First-principles data

compound & space group & case & experimental value & theory & mean atomic volume [Å3/atom] \\
\hline
α-ZnCl$_2$ & - & without spin polarization & ZnCl2 (P21/c): volume 25.33 Å³/atom (diffraction) & r²SCAN & 25.8 \\
TlZnMoO$_4$(OH) & C2/m & - & - & r2SCAN+rVV10 & 16.4 \\
BiThTe & I4/mmm & - & - & GGA-PBEsol & 30.1 \\
LaTeCl & Pnma & - & - & r2SCAN+rVV10 & 28.2 \\
SnI$_2$ & I4$_1$/amd & - & - & r2SCAN+rVV10 & 41.1 \\
KSr3BiO6 & C2/c & - & - & r²SCAN & 16.5 \\
NaMnIO$_6$ & P312 & - & - & r2SCAN+U & 12.4 \\
BaIr$_2$P$_2$ & P3$_1$21 & - & BaIr2P2 (I4/mmm): volume 19.58 Å³/atom (diffraction) & r²SCAN & 20.3 \\
BaOs4Bi12 & Im-3 & - & - & r²SCAN & 27.6 \\
KGa2AsSe2 & P-4m2 & - & - & r2SCAN+rVV10 & 24.9 \\
TlMo$_3$Se$_3$ & P6$_3$/m & - & - & r²SCAN & 23.2 \\
Rb2ZnTiO4 & Pc & - & - & r²SCAN & 17.5 \\
tetragonal YOF & - & - & YOF (R-3m): volume 13.10 Å³/atom (diffraction) & optB86b-vdW & 13.4 \\
NaReO2F4 & P-421m & - & - & r2SCAN+rVV10 & 13.8 \\
LiNbO3-type LiOsO$_3$ & - & - & - & GGA-PBEsol & 9.7 \\
AlPBr$_4$Cl$_4$ & P-4m2 & - & - & r2SCAN+D4 & 30.0 \\
Na$_3$VS$_4$ & I-43m & - & Na3VS4 (P-421c): volume 22.65 Å³/atom (293 K, diffraction) & r2SCAN+rVV10 & 21.2 \\
LuAlGeO$_5$ & Pbam & - & - & r²SCAN & 10.3 \\
AlN & F-43m & - & AlN (P63mc): volume 10.43 Å³/atom (diffraction) & r2SCAN+rVV10 & 10.4 \\
Pb$_3$(BO$_3$)$_2$ & R-3c & - & - & r²SCAN & 14.3 \\
Tl4Al3Ge3O12I & P-43n & - & - & r²SCAN & 19.7 \\
BaBiCl & I4/mmm & - & - & r2SCAN+rVV10 & 32.9 \\
Mo7Mn & Im-3m & - & - & r²SCAN & 15.3 \\
Bi$_4$Te$_2$O$_9$Br$_2$ & P4mm & - & - & r2SCAN+rVV10 & 16.6 \\
SrI$_2$F & P4/nmm & - & - & rev-vdW-DF2 & 31.7 \\
BaYO(BO3) & P-6 & - & - & r²SCAN & 14.5 \\
LuPt & Cmcm & - & - & GGA-PBEsol & 20.3 \\
Cu$_8$P & Cmcm & - & - & r²SCAN & 11.6 \\
tetragonal CsN$_3$ & - & - & - & r²SCAN & 21.8 \\
PbF$_2$ & P-3m1 & - & PbF2 (Fm-3m): volume 17.38 Å³/atom (diffraction) & r2SCAN+rVV10 & 16.7 \\
ZrTe$_3$ & P2$_1$/m & - & volume 28.95 Å³/atom (293 K, diffraction) & optB86b-vdW & 29.1 \\
KCu$_4$Se$_3$ & P4/mmm & - & - & r2SCAN+rVV10 & 19.0 \\